Simulation summary

We ran PET-OMat-S (machine-learned potential) on Ru4HfNbSi4 (ruthenium hafnium niobium silicide) in P4/mmm, #123 and found that its bulk modulus is 197 GPa.

We ran PBE+D3(BJ) on CdZnO2 (cadmium zinc oxide) in Pmc21, #26 (ε_biax = +2.25% in the (010) plane) and found that its lowest optical phonon at the zone centre (negative if imaginary) is 49.87 cm⁻¹.

We ran PET-OMat-S (machine-learned potential) on Sn2Si4C5Ge in Pm, #6 (under uniaxial strain of +0.5% in the [100] direction) and found that its volume is 13.9 Å³ per atom.

When Cd3ZnSe3Te in P3m1 is calculated with PBEsol+D3(BJ), the formation energy is -0.44 eV per atom.

When B2 titanium monoaluminide in Pm-3m, #221 is calculated with AM05, the volume is 15.7 Å³ per atom.

When Mn3FeNi12 intermetallic in P4/mmm, #123 (ε_biax = +4.5% in the (001) plane) is calculated with LDA, the volume is 10.6 Å³ per atom.

Measurements on MgTe (P63mc) find a volume of 33.00 Å³/atom (diffraction). We ran PBE+D3(BJ) on zinc-blende magnesium telluride and found that its volume is 33.7 Å³ per atom.

We ran PBEsol on hafnium germanate in Pmmn, #59 and found that its density is 8.409 g/cm³, its mean distance to the nearest neighbour is 1.937 Å, its lattice constant a is 3.338 Å, its lattice constant b is 3.494 Å, its lattice constant c is 10.67 Å and its mean distance from the Ge site to its 4 nearest neighbours is 1.906 Å.